{"compound": "BaCuSi", "space_group": "P63/mmc", "method": "r2SCAN", "energy of formation [eV per atom]": -0.3}
{"compound": "trigonal InGeSe₃", "space_group": "P3̄1m", "method": "r2SCAN+rVV10", "energy of formation [eV per atom]": -0.5}
{"compound": "monoclinic SnHgCu₂Se₂S₂", "space_group": "C2", "method": "HSE06+D3", "energy of formation [eV per atom]": -0.4}
{"compound": "monoclinic Mg₂BN₂Cl", "space_group": "C2/c", "method": "r2SCAN", "energy of formation [eV per atom]": -1.4}
{"compound": "tetragonal SnSc₄S₂", "space_group": "I4₁/amd", "method": "r2SCAN+rVV10", "energy of formation [eV per atom]": -1.4}
{"compound": "anti-B-sesquioxide-type magnesium nitride", "method": "r2SCAN", "energy of formation [eV per atom]": -0.8, "experimental value": "Mg3N2 (Ia-3): formation enthalpy = -461.1 kJ/mol (298 K)"}
{"compound": "cubic AuNi₄Sc", "space_group": "F4̄3m", "method": "r2SCAN", "energy of formation [eV per atom]": -0.4}
{"compound": "hexagonal VNb₂B₆", "space_group": "P6/mmm", "method": "r2SCAN", "energy of formation [eV per atom]": -0.8}
{"compound": "tetragonal Fe₂ThGe₂", "space_group": "I4/mmm", "method": "r2SCAN", "energy of formation [eV per atom]": -0.4}
{"compound": "orthorhombic magnesium selenate", "space_group": "Cmcm", "system": "spin polarisation off", "method": "r2SCAN", "energy of formation [eV per atom]": -1.6, "experimental value": "MgSeO4 (phase not stated): formation enthalpy = -968.51 kJ/mol (298 K)"}
{"compound": "orthorhombic Fe₄CaO₆", "space_group": "Cmcm", "method": "r2SCAN", "energy of formation [eV per atom]": -1.9}
{"compound": "perovskite GaYO₃", "space_group": "Pnma", "method": "r2SCAN", "energy of formation [eV per atom]": -3.0}
{"compound": "orthorhombic magnesium tetraboride", "space_group": "Pnma", "method": "r2SCAN+rVV10", "energy of formation [eV per atom]": -0.2, "experimental value": "formation enthalpy = -71.93 kJ/mol (calorimetry)"}
{"compound": "tetragonal Zn₄Cd₄Mg₇PbS₁₆", "space_group": "I4̄", "system": "spin polarisation off", "method": "r2SCANh", "energy of formation [eV per atom]": -1.2}
{"compound": "trigonal Hf₃₆P", "space_group": "P3̄m1", "system": "spin polarisation off", "method": "r2SCAN", "energy of formation [eV per atom]": 0.0}
{"compound": "GaSnTe", "space_group": "R-3m", "method": "r2SCAN+rVV10", "energy of formation [eV per atom]": -0.2}